Calculated properties

Br6K2LiSc in I4/m, (001) in-plane biaxial strain of -0.75%
functional: r2SCAN+rVV10
calculated band gap: 3.6 eV

CuSb2Sr in P4/nmm, at the lattice parameters of CaCuSb2
functional: LDA
calculated band gap: 0.0 eV

IGZO in R3m
functional: r²SCAN
calculated band gap: 1.7 eV
expt.: InGaZnO4 (R-3m): band gap 3.5 eV (single crystal)

potassium hexafluorouranate(IV) in P-62m
functional: LDA+U
calculated band gap: 3.4 eV

In4NP2Sb in P3m1, ordered, space group P3m1, 40% unlike pairs
functional: HSE06
calculated band gap: 0.0 eV

OSr2Te in P4/nmm, at 4 gigapascals
functional: GW (G0W0@PBEsol)
calculated band gap: 3.0 eV

AsInMnSe in R3m
functional: PBEsol
remark: not the ground state
calculated band gap: 0.0 eV

Rb4BeAsP in R3m
functional: r2SCANh
calculated band gap: 1.6 eV

ordered In0.5Ga0.5P0.25Sb0.75 in P3m1, (0001) in-plane biaxial strain of -1.6%
functional: r2SCAN+rVV10
calculated band gap: 0.0 eV

B3Ga2N5 in Cm
functional: GW (G0W0@r2SCAN)
calculated band gap: 4.3 eV

ordered ScTe0.5Se0.5 in P4/mmm
functional: HSE06
calculated band gap: 0.0 eV

C6H8N8O8 in C2/m, at 6 gigapascals
functional: HSE06+D3
calculated band gap: 1.4 eV

gamma-trititanium pentoxide in C2/c, uniaxial [100] strain of -2.4%
functional: GFN1-xTB (tight binding)
calculated band gap: 0.0 eV
expt.: unstrained Ti3O5 (C2/m): band gap 0.14 eV

La2NiPtO6 in C2/m, spins parallel
functional: PBEsol
calculated band gap: 0.4 eV

Cd3Zn3SSe5 in Cm
functional: B3LYP
calculated band gap: 2.1 eV

STeW in Cm
functional: rVV10
calculated band gap: 0.4 eV

Cd2HgS2Se in I4mm
functional: HSE06
calculated band gap: 0.0 eV

Al2BCu4InS8 in C2, (001) in-plane biaxial strain of +1%
functional: HSE06
calculated band gap: 2.6 eV

Ba2LaSbO6 in Fm-3m
functional: r²SCAN
calculated band gap: 4.9 eV

F6InLi2Na in R3
functional: PBEsol
calculated band gap: 5.2 eV

BeSe2TeZn2 in P3m1
functional: SCAN0
calculated band gap: 3.3 eV

chromium nitride in I4/mmm, -3% uniaxial deformation along [100], cell otherwise fixed
functional: PBEsol+DMFT
calculated band gap: 0.0 eV

CoPd2PtTe6 in R-3
functional: HSE12s
calculated band gap: 0.0 eV

Sb3Sc3TeY in Amm2
functional: vdW-DF-cx
calculated band gap: 0.0 eV

AlBiO3 in C2/m, at the lattice parameters of ScBiO3
functional: HSE06
calculated band gap: 4.1 eV

InY2Zn2 in P4/mbm, at the lattice parameters of Y2Au2In
functional: HSE06
calculated band gap: 0.0 eV

ordered Mo2.5W0.5Ru2 in P4/mmm
functional: PBEsol
calculated band gap: 0.0 eV

BaTa2Sb2O11 in Cm, on the lattice of SrTa2Sb2O11
functional: HSE06
calculated band gap: 3.8 eV

ytterbium oxysulfide in P-3m1, at 3 gigapascals
functional: LDA
calculated band gap: 0.0 eV

InIr3La2Si4 in P-4m2, at 1.5 gigapascals
functional: HSE06
calculated band gap: 0.0 eV

InGa2BSb4 in R3m, at 4 GPa
functional: HISS
calculated band gap: 0.0 eV

In2Sn2Te5 in P3m1, ordered, space group P3m1, 36% unlike pairs
functional: r2SCAN+rVV10
calculated band gap: 0.0 eV